First-principles data

compound	symmetry	case	theory	remark	result	measured
Ti6Mn3TlIn2	Cmmm, no. 65	-	r²SCAN	without LO-TO splitting	highest phonon wavenumber at q = 0 (without LO–TO splitting) 304 cm^-1	-
tetragonal PbTiO3	P4mm	+1.5% biaxial strain in the (110) plane	LDA	-	mean atomic volume 12.4 Å^3/atom	unstrained PbTiO3 (P4mm): volume = 12.63 Å³/atom (diffraction)
TaNbC	Cm	-	mBEEF	-	calculated bandgap energy 0.00 eV	-
VNi2Si2	I4/mmm, no. 139	-	HSEsol	-	mean atomic volume 11.9 Å^3/atom	-
Mg3Sc4Ru	P4/mmm, no. 123	-	SevenNet-l3i5 (machine-learned potential)	without LO-TO splitting	highest phonon wavenumber at q = 0 (without LO–TO splitting) 273 cm^-1	-
Ti2WZn	Fm-3m, no. 225	-	GGA-PBEsol	-	calculated bandgap energy 0.00 eV	-
wolframite-type gallium niobate	-	-	GGA-PBEsol	without LO-TO splitting	highest phonon wavenumber at q = 0 (without LO–TO splitting) 806 cm^-1	-
Zr2Ta3Al	Cmmm, no. 65	-	PET-MAD-S 1.6 (machine-learned potential)	-	mean atomic volume 19.1 Å^3/atom	-
KGeSb	R3m, no. 160	-	SG4	-	lowest optical-branch frequency at the BZ center (negative for an imaginary mode) 83.79 cm^-1	-
Mn2CoAl	F-43m, no. 216	+3% biaxial strain in (110), no Poisson relaxation	r2SCAN+rVV10	doubtful: the run may have ended in a false, metastable or unconverged electronic or spin state	total magnetic moment per atom 2.00 Bohr magnetons per atom	unstrained Mn2CoAl (F-43m): saturation moment per atom = 0.515 μB (polycrystal, 5 K, SQUID VSM magnetisation)
tin(IV) sulfide	Fd-3m, no. 227	-	HSE	-	calculated bandgap energy 2.08 eV	SnS2 (hexagonal, P-3m1): band gap = 2.3 eV
Ag2Ga2S3Te	P3m1, no. 156	-	HSE06+D3(BJ)	-	mean atomic volume 22.2 Å^3/atom	-
CaPb2Br6	C2/m	-	rVV10	-	direction-averaged hole mass mh (harmonic mean) 1.785 m₀; G_VRH 8.28 GPa; Hill Young's modulus EH 21.95 GPa; Poisson's ratio from the Hill-averaged bulk and shear moduli 0.325	-
Co4Ti3Al	Im-3m	-	GGA-PBEsol	-	bulk modulus K 185 GPa	-
CaNiPd	Imma, no. 74	-	r²SCAN	-	formation enthalpy -0.43 eV per atom	-
Cr2Sn	I4/mmm	-	LDA	-	average DOS within approximately ±0.2 eV of the Fermi level 0.787 states/eV per atom; average electron speed at the Fermi level 3.459 10⁵ m/s	-